{"formula": "NaCl-type TlI", "case": "-0.5% biaxial strain in the (001) plane", "observed": "unstrained TlI (Cmcm): electronic permittivity 7.7 (square of refractive index, labelled sodium D line)", "xc": "LDA", "mean electronic relative permittivity": 5.897}
{"formula": "LuInGa2O6", "sg": "R3, No. 146", "xc": "MACE-MPA-0 (machine-learned potential)", "volume [Å³/atom]": 11.6}
{"formula": "TaV2MoSe6", "sg": "R3, No. 146", "case": "+0.75% biaxial strain in the (0001) plane", "xc": "GGA-PBE", "remark": "doubtful: the average over energy may be far from the value at the Fermi level itself, and can even change the other way", "spin polarisation near the Fermi level [%]": 17.25}
{"formula": "Al6PAs5", "sg": "Pm", "xc": "GGA-PBEsol", "calculated band gap [eV]": 1.23}
{"formula": "Mn2SnMoO7", "sg": "Cm", "case": "+2% biaxial strain in the (001) plane", "xc": "GGA-PBE", "largest spin moment on one atom [μB]": 4.605}
{"formula": "Nb2WVO8", "sg": "C2/m, No. 12", "case": "+0.8% biaxial strain in the (100) plane", "xc": "MACE-MPA-0 (machine-learned potential)", "remark": "not the ground state; doubtful: it relaxed to a cell whose proportions differ from the given one's by over 8%", "energy relative to the unstrained cell [meV/atom]": 0.867, "mean in-plane stress, positive in tension [GPa]": 1.447}
{"formula": "famatinite-type Ga3AlAs4", "case": "+1% uniaxial strain along [100]", "xc": "GFN1-xTB (tight binding)", "lowest optical phonon at the zone centre (negative if imaginary) [cm⁻¹]": 59.12}
{"formula": "LuCoMnO4", "sg": "R3m, No. 160", "case": "-3% biaxial strain in the (0001) plane", "xc": "GGA-PBE", "strain normal to the (0001) plane [%]": 3.014}
{"formula": "Pd2Pt6GeSi7", "sg": "Pm, No. 6", "xc": "GGA-PBEsol", "remark": "doubtful: the result may have an error that comes from the set-up or the analysis", "mean distance from the Pt site to its first shell of neighbours [Å]": 2.655}
{"formula": "Si2CN4", "sg": "Aea2", "case": "+2% biaxial strain in the (001) plane", "xc": "HSE06@PBE", "calculated band gap [eV]": 5.74}
{"formula": "W3MoS5Se3", "sg": "Pm, No. 6", "case": "at 2 GPa", "xc": "rev-vdW-DF2", "calculated band gap [eV]": 0.77}
{"formula": "RbKS3", "sg": "Cmc21, No. 36", "case": "-1.5% uniaxial strain along [001]", "xc": "WC", "calculated smallest direct gap [eV]": 1.376}
{"formula": "ideal beta-cristobalite SiO2", "case": "-1% biaxial strain in the (110) plane", "xc": "PET-OMAD-S+D3(BJ) (machine-learned potential)", "energy relative to the unstrained cell [meV/atom]": 2.596, "mean in-plane stress, positive in tension [GPa]": -2.449}
{"formula": "MnCd3", "sg": "P4/mmm", "xc": "PET-OMat-S (machine-learned potential)", "remark": "doubtful: it relaxed to a cell whose proportions differ from the given one's by over 8%", "shear modulus (Hill average) [GPa]": 27.71, "Young's modulus (Hill average) [GPa]": 70.63, "elastic constant C11 [GPa]": 64.94, "elastic constant C12 [GPa]": 46.13, "elastic constant C13 [GPa]": 45.40, "elastic constant C33 [GPa]": 65.58}
{"formula": "LaLuAl2O6", "sg": "P4/mmm, No. 123", "case": "on the lattice of LaFeAl2O6", "xc": "GGA-PBE", "mean distance to the nearest neighbour [Å]": 2.006, "mean distance from the Lu site to its 12 nearest neighbours [Å]": 2.607}
{"formula": "TlAg3Se2", "sg": "C2/m, No. 12", "case": "-1.6% biaxial strain in the (001) plane", "xc": "GGA-PBE", "remark": "doubtful: the gap is so narrow that the bands may be inverted", "hole mass (harmonic mean over directions) [m_e]": 0.308}
{"formula": "Ba2Hf2N3H3", "sg": "P-4m2, No. 115", "xc": "PET-MAD-S 1.6 (machine-learned potential)", "bulk modulus [GPa]": 105}
{"formula": "cubic GeTe", "sg": "Fm-3m, No. 225", "observed": "GeTe (R3m): longitudinal speed of sound 3.3 km/s (polycrystal, resonant ultrasound spectroscopy), transverse speed of sound 1.74 km/s (polycrystal, 300 K, resonant ultrasound); GeTe (rhombohedral, R3m): Debye temperature 215.3 K (ceramic, 300 K, from elastic constants, derived from ultrasonic sound velocities)", "xc": "LDA", "longitudinal speed of sound in a polycrystal [km/s]": 4.310, "transverse speed of sound in a polycrystal [km/s]": 2.671, "elastic Debye temperature [K]": 300.1}
{"formula": "CuGaC", "sg": "F-43m", "xc": "BLYP", "volume [Å³/atom]": 12.1}
{"formula": "beta-LiGaO2", "observed": "electronic permittivity 2.93 (along b, by spectroscopic ellipsometry), refractive index 1.7131 (at 1064 nm, least principal value)", "xc": "GGA-PBEsol", "lowest optical phonon at the zone centre (negative if imaginary) [cm⁻¹]": 123.3, "mean electronic relative permittivity": 3.330, "long-wavelength refractive index (mean over directions)": 1.825}
{"formula": "GeSi8C", "sg": "Imm2", "xc": "MACE-MPA-0 (machine-learned potential)", "formation energy [eV/atom]": 0.16}
{"formula": "MnSeO4", "sg": "Cmcm, No. 63", "case": "spins alternating (001) planes", "xc": "LDA+U", "calculated smallest direct gap [eV]": 1.566}
{"formula": "LaYV2O6", "sg": "P4/mmm", "xc": "HSE03", "remark": "not the ground state; doubtful", "largest spin moment on one atom [μB]": 1.394}
{"formula": "Zr2CN", "sg": "R-3m, No. 166", "case": "+1.5% biaxial strain in the (0001) plane", "xc": "GGA-PBE", "density of states within about 0.2 eV of the Fermi level [states/eV per atom]": 0.256, "mean Fermi velocity [10⁵ m/s]": 8.023}